[r2SCAN meta-GGA] CoPd4Al5 in P4/mmm, (110) surface, 4.2 Å film (remark: doubtful): surface energy = 1.50 J/m2
[r2SCAN meta-GGA] Sc2Ir5P2 in P4/mmm, No. 123, point defect Ir_i^{0}, calculated in a cell of 36 atoms: largest shift of a host atom = 0.434 Å
[DFT (PBEsol)] Ta6Cr5Mn in Immm: elastic Debye temperature = 342.2 K
[r2SCAN meta-GGA] Ba2Pb4HfO8 in I4/mmm, No. 139 (remark: doubtful: the cell and its end members may not have kept one structure): energy of mixing from Ba6HfO8 and Pb6HfO8 in the Fm-3m structure = -12.72 meV/atom
[r2SCAN meta-GGA] MgTi5N6 in C2/m, No. 12, (010) surface, 8.9 Å thin film: mean distance to the nearest neighbour = 2.038 Å, distance between the film's outermost nuclei = 7.471 Å, shortest distance between two atoms = 1.974 Å
[PET-OMat-S (machine-learned potential)] Ga4Al5InP4Sb6 in Cm, No. 8: volume = 26.7 Å³/atom
[r2SCAN meta-GGA] BiSb3Se4Te2, ultrathin sheet: theoretical widest gap near the Fermi level = 1.117 eV, theoretical gap between filled and empty levels = 1.117 eV
[DFT (PBEsol)] Ca3SbBr3 in Pm-3m, No. 221, point defect Si_Sb, sublattice concentration 1/4 (remark: doubtful: the moment doesn't fit the electron count, so bands are partly filled on this k-mesh): theoretical widest gap near the Fermi level = 1.141 eV, theoretical gap between filled and empty levels = 0.000 eV
[SevenNet-0 (machine-learned potential)] Na2BeGeSe4 in I-4, No. 82, point defect Si_Ge, sublattice concentration 1/4: substitution energy = -0.49 eV
[DFT (PBEsol)] BaBOF3 in P21/c, No. 14, point defect Ni_B, sublattice concentration 1/8 (remark: doubtful: the cell isn't fully relaxed): net spin moment of the cell = 3 μB, largest spin moment on one atom = 1.826 μB
[N12] IrPt3Sb8 in R-3, No. 148, point defect Bi_Sb (next to 3 Pt and 1 Sb), dopant: Bi, 6.25%: density of states within about 0.4 eV of the Fermi level = 0.382 states/eV per atom
[HSE06@PBE] Mg2CdZnTe4 in Cm, neutral Mg-on-Cd antisite, 32-atom cell: theoretical widest gap near the Fermi level = 2.261 eV, theoretical gap between filled and empty levels = 2.261 eV
[HSE06 hybrid DFT] NbMoS2Se2 in Imm2, No. 44, point defect v_Nb^{0} (next to 4 S and 2 Se), supercell size: 24 atoms, reference: pure elements (remark: doubtful: it includes the strain energy of another functional's geometry): defect formation energy = 5.86 eV
[HSE06 hybrid DFT] Sc3IrGa2Al3, thin (10-10)-oriented layer, about 12 Å thick, orientation given in the ordered crystal's axes, with silicon in place of the outermost gallium: density of states within about 0.2 eV of the Fermi level = 0.325 states/eV per atom
[LDA (VWN)] SnS in Cmc21, sheet, 5 layers: theoretical smallest direct gap = 1.151 eV; vs experiment: bulk SnS (orthorhombic layered Pmcn, Pnma): smallest direct gap 1.29 eV (300 K, polarised photoluminescence)
[HSEsol] Ag2PdCoF6 in P-1, No. 2: net moment = 0.30 μB/atom